First-principles data

sodium metagallate (NaGaO2) in No. 122, (100) in-plane biaxial strain of -3% by HSE06 -> calculated lowest direct bandgap 4.586 eV
MgS4Se2Zn5 in No. 156, (0001) in-plane biaxial strain of -2% by HSE06 -> calculated lowest direct bandgap 2.771 eV
cesium copper gold bromide (Cs2CuAuBr6) in No. 139 by HSE06 -> calculated lowest direct bandgap 1.454 eV
lanthanum aluminum oxide (LaAlO3) in No. 74 by r2SCAN -> calculated lowest direct bandgap 4.303 eV; vs observed: LaAlO3 (perovskite, R-3c): band gap 5.6 eV
BaZnTe2O7 in Ama2, -1% biaxial strain in the (001) plane by DD-r2SCANH -> calculated lowest direct bandgap 4.818 eV
Al2S2Te in No. 109, at the lattice parameters of Ga2S2Te by PBEsol -> calculated lowest direct bandgap 2.667 eV
CdHgS2 in R3m by r2SCAN+D3(BJ)-ATM -> calculated lowest direct bandgap 0.462 eV
scandium sesquiselenide (Sc2Se3) in No. 11 by DD-r2SCANH -> calculated lowest direct bandgap 2.092 eV; vs observed: Sc2Se3 (Fddd): band gap 2.13 eV
CuAu-ordered copper aluminum sulfide by N12-SX -> calculated lowest direct bandgap 2.941 eV; vs observed: CuAlS2 (chalcopyrite, I-42d): band gap 3.49 eV (direct)
gallium aluminum phosphide (GaAl5P6) in No. 115, under 2 GPa by GW (G0W0@HSE06) -> calculated lowest direct bandgap 2.441 eV
MgS2Se2Zn3 in No. 166, at the lattice parameters of MgCd3S2Se2 by HSE06 -> calculated lowest direct bandgap 0.765 eV
O8SiSn6 in No. 216 by PBEsol -> calculated lowest direct bandgap 1.621 eV
Ca2Zn3S5 in R3m by PBEsol -> calculated lowest direct bandgap 1.949 eV
Ba2GeS4 in No. 11 by HSE06 -> calculated lowest direct bandgap 3.564 eV
Cu2HgSe3SnTe in No. 8 by HSE06 (remark: doubtful) -> calculated lowest direct bandgap 0.322 eV
tin cadmium selenide (SnCd4Se5) in No. 82 by B3LYP -> calculated lowest direct bandgap 2.514 eV
potassium mercury indium selenide (KHg2InSe4) in No. 23, [100], [010] shear strain component = +4.5% by WC -> calculated lowest direct bandgap 1.404 eV
dimagnesium silicate (Mg2SiO4) in No. 164, +1.2% uniaxial strain parallel to [1-100] by HSE06 -> calculated lowest direct bandgap 6.630 eV; vs observed: unstrained Mg2SiO4 (Pnma): optical gap 8.4 eV (optical absorption and reflectivity)
cesium rubidium silver antimonide (CsRbAgSb) in No. 11 by LDA (VWN) -> calculated lowest direct bandgap 1.054 eV
yttrium scandium gallium nitride (YSc2GaN4) in No. 6, at the lattice parameters of YIn2GaN4 by HSE06 -> calculated lowest direct bandgap 3.632 eV
Br4Cl2Cs2Ti in No. 139 by r2SCAN+rVV10 -> calculated lowest direct bandgap 1.711 eV
GeSi in No. 115, +3% [100] uniaxial strain, lateral dimensions fixed by r2SCAN -> calculated lowest direct bandgap 0.485 eV
NaCaAt3 in P63/mmc, at 1 GPa by HSEsol -> calculated lowest direct bandgap 2.333 eV
LiLa2AuO2Se2 in P-4m2 by HSE06 -> calculated lowest direct bandgap 2.166 eV